Calculated properties

PBEsol predicts that TaTiPtAl<sub>3</sub> [P-3m1] (P-3m1 ordering, 25% unlike pairs) has an atomic volume of 15.3 A^3/atom.

BEEF-vdW gives SrI<sub>2</sub> (strontium iodide) [R-3m] a calculated electronic band gap of 4.04 eV.

PBEsol predicts that Fe<sub>3</sub>CoAl<sub>4</sub> [P4/mmm] (at p = 4 GPa) has a volume change of -1.972 %.

r2SCAN predicts that Co<sub>3</sub>Pt<sub>5</sub> [Cmmm] (NSP calculation) has a DOS within ~0.4 eV of E<sub>F</sub> of 1.915 states/eV per atom.

LDA predicts that Ga7AlAs2Sb6 [Pm] (+0.8% biaxial strain in the (001) plane) has a calculated electronic band gap of 0.00 eV.

PBEsol predicts that Na<sub>2</sub>FeRuO<sub>6</sub> [R-3] has a DOS within ~0.2 eV of E<sub>F</sub> of 0.578 states/eV per atom, a spin polarization ratio near the Fermi energy of -4.69 % and a largest on-site spin moment of 2.185 μB.

PBEsol predicts that davemaoite (calcium metasilicate) [Pm-3m] has a G<sub>Hill</sub> of 162.8 GPa, a Young's modulus (Voigt–Reuss–Hill average) of 395.6 GPa, an elastic constant C<sub>11</sub> of 378.3 GPa, an elastic constant C<sub>12</sub> of 158.1 GPa and an elastic constant C<sub>44</sub> of 211.6 GPa.

LDA gives Sb<sub>4</sub>TeSe<sub>3</sub>I<sub>4</sub> [P3m1] an orientationally averaged effective hole mass (harmonic average) of 0.348 mₑ.

r2SCAN gives CuAgSiSSe<sub>2</sub> [P2<sub>1</sub>] a median ħω of optical transitions of 4.768 eV.

MS2 gives B2 tin monotelluride an atomic volume of 27.1 A^3/atom. Measurements on SnTe (Fm-3m) find a volume of 31.11 Å³/atom (diffraction).

Stillinger-Weber (force field) gives Cd2Zn3SeSTe3 [Cm] (Cm order with 56% unlike pairs) an atomic volume of 27.4 A^3/atom.

PBEsol gives Ga<sub>4</sub>As<sub>3</sub>F<sub>3</sub> [Cm] a calculated smallest direct gap of 0.762 eV.

SCAN gives ZrTiSe<sub>3</sub>Te [Cm] ((100) plane strained biaxially by -3%) a DOS within ~0.2 eV of E<sub>F</sub> of 0.223 states/eV per atom.

LDA predicts that HfSn<sub>3</sub>S<sub>5</sub>Te<sub>3</sub> [P3m1] has a DOS within ~0.4 eV of E<sub>F</sub> of 0.275 states/eV per atom.

PET-OMat-S (machine-learned potential) predicts that Ru<sub>3</sub>Ni<sub>3</sub>GeSi<sub>5</sub> [P4mm] has an elastic constant C<sub>44</sub> of 87.49 GPa and a Hill-averaged Poisson ratio of 0.348.

PBEsol predicts that rhodochrosite (manganese(II) carbonate) (-1% axial strain in the [0001] direction) has a largest on-site spin moment of 4.448 μB, a strain energy of 0.373 meV/atom and a stress along the uniaxial loading direction (positive for tension) of -0.872 GPa. As measured, unstrained MnCO3 (calcite, R-3c) has an ordered moment of 5 μB (for Mn).